First-principles data

r²SCAN gives trigonal TaTiN2 [No. 156] (ε_biax = +2.4% in the (0001) plane) an average volume per atom of 13 Å³/atom. MACE-MPA-0+D3(BJ) (machine-learned potential) predicts that orthorhombic Pb2ZrTiO6 (PZT 50/50) [No. 25] has an average volume per atom of 14 Å³/atom. GGA-PBEsol predicts that orthorhombic LiNa2Te3 [No. 63] has an average volume per atom of 29 Å³/atom. PET-OMat-S (machine-learned potential) gives monoclinic PdCoSi2 [No. 4] (ε_biax = -3% in the (001) plane) an average volume per atom of 12 Å³/atom. LDA predicts that hexagonal Co2Mg [No. 194] (AFM, alternating (11-20) planes) has an average volume per atom of 12 Å³/atom. In the lab, YNbO4 (C2/c) at ambient pressure shows a volume of 12.36 Å³/atom (diffraction). LAK predicts that orthorhombic YNbO4 (yttrium niobate) [No. 65] (P = 12 GPa) has an average volume per atom of 13 Å³/atom. MACE-MPA-0 (machine-learned potential) predicts that monoclinic AlGaO3 [No. 8] (ε_biax = +1% in the (001) plane) has an average volume per atom of 10 Å³/atom. GGA-PBEsol gives rhombohedral GaAlSe3 [No. 155] an average volume per atom of 21 Å³/atom. PET-OMat-S (machine-learned potential) gives Ag2ZnGeS4 [I-4] (-0.75% biaxial strain in the (001) plane) an average volume per atom of 22 Å³/atom. GGA-PBEsol predicts that orthorhombic SnGeSi2O8 [No. 47] has an average volume per atom of 9 Å³/atom. PET-MAD-S 1.6 (machine-learned potential) gives orthorhombic CSi5 [No. 38] an average volume per atom of 17 Å³/atom. LDA gives Ti2SeS [Imm2] an average volume per atom of 15 Å³/atom.